Computed values

Within HSE06, strontium carbonate (SrCO<sub>3</sub>) in Imm2 is found to have a volume of 14 Å^3/atom. When SrCO3 (Pnma) is measured, the volume is 12.95 Å³/atom (diffraction). SrMgSi in P4<sub>2</sub>/mmc was studied in PET-OMat-S (machine-learned potential), where its volume equals 30 Å^3/atom. Within PBEsol, orthorhombic Ti3MoCN in Imm2, no. 44 is found to have an E<sub>f</sub> of -0.9 eV atom⁻¹. Within PET-MAD-S 1.6+D3(BJ) (machine-learned potential), PN2Cl5 in P1 is found to have a minimum optical phonon frequency ω<sub>min</sub> at the Γ point (imaginary modes negative) of 37.62 cm^-1. Within PBEsol, Ba<sub>2</sub>PdAuP<sub>2</sub> in Amm2 is found to have a volume of 24 Å^3/atom. Within r2SCAN, AgZn2Al in I-4m2 is found to have a D<sub>calc</sub> of 7.141 g/cm³, an avg. NN distance r<sub>NN</sub> of 2.785 Å, a unit cell dimension a of 3.938 Å, a c of 7.964 Å and an average distance from the Ag site to its 12 nearest neighbors of 2.795 Å. Within optB88-vdW, RbNaZnO<sub>2</sub> in C2/c is found to have an effective mass of electrons of 0.32 m₀. LaPtAl<sub>3</sub> in I4mm was studied in PET-OMAD-S (machine-learned potential), where its volume equals 20 Å^3/atom. Within PET-OMAD-S (machine-learned potential), HfNiGe in Pnma (remark: without LO-TO splitting) is found to have a highest-frequency Γ mode without LO–TO splitting of 269 cm^-1. PtCu in Pm-3m was studied in HSE06, where its volume equals 14 Å^3/atom. Within PET-OMat-S (machine-learned potential), Mn<sub>2</sub>PtSn in F-43m (remark: not the ground state) is found to have an E<sub>f</sub> of -0.1 eV atom⁻¹. Within RPA@r²SCAN, Mo2RhPt in Pmmm (remark: doubtful: it includes the strain energy of another functional's geometry) is found to have an E<sub>f</sub> of -0.3 eV atom⁻¹. Within HSE06, FePt<sub>2</sub>Ni in P4/mmm (under biaxial strain of +0.5% in the (001) plane) is found to have a calculated energy gap of 0.0 eV. Within SevenNet-l3i5+D3(BJ) (machine-learned potential), cadmium orthosilicate (Cd<sub>2</sub>SiO<sub>4</sub>) in C2/m is found to have an E<sub>f</sub> of -1.6 eV atom⁻¹. Within LDA, Ca3Ga2O6 in I4/mmm (at 6 GPa) is found to have a volume of 11 Å^3/atom. Within HISS, BeHg<sub>2</sub>TeSe<sub>2</sub> in Cmc2<sub>1</sub> is found to have a harmonic mean of the directional hole effective masses of 0.226 m₀ and a formation energy referenced to the Cmc21 phases of BeHg<sub>2</sub>Te<sub>3</sub> and BeHg<sub>2</sub>Se<sub>3</sub> of 16.15 meV atom⁻¹.